Calculated properties

[PBEsol] hexagonal SrZrRu6Si4 [P6/mmm]: ρ_calc = 7.877 g cm⁻³, mean nearest-neighbour (NN) spacing = 2.521 angstrom, lattice parameter a = 5.483 angstrom, cell length c = 7.268 angstrom, mean distance d_avg of the 20 nearest atoms from the Zr site = 3.273 angstrom
[PBEsol] trigonal MnPtNi [P3m1] (remark: not the ground state): ρ_calc = 13.06 g cm⁻³, mean nearest-neighbour (NN) spacing = 2.513 angstrom, lattice parameter a = 2.709 angstrom, cell length c = 6.176 angstrom, mean distance d_avg of the 12 nearest atoms from the Mn site = 2.629 angstrom
[LDA] cubic TaMnRuAl [F-43m], -1% biaxial strain parallel to (001): ρ_calc = 11.38 g cm⁻³, mean nearest-neighbour (NN) spacing = 2.584 angstrom, minimum first-shell distance around Mn = 2.584 angstrom, maximum distance from Mn to its first-shell neighbors = 2.584 angstrom, (001) out-of-plane strain = 0.972 %
[PBEsol] TaP2 [C2/m]: ρ_calc = 8.611 g cm⁻³, mean nearest-neighbour (NN) spacing = 2.447 angstrom, lattice parameter a = 8.832 angstrom, b = 3.249 angstrom, cell length c = 7.480 angstrom, conventional-cell β = 119.2 degrees; vs measured: density 8.41 g/cm³ (NbAs2 type), a = 8.869, b = 3.269, c = 7.499 Å (single crystal, single-crystal X-ray diffraction, on the paper's own axes)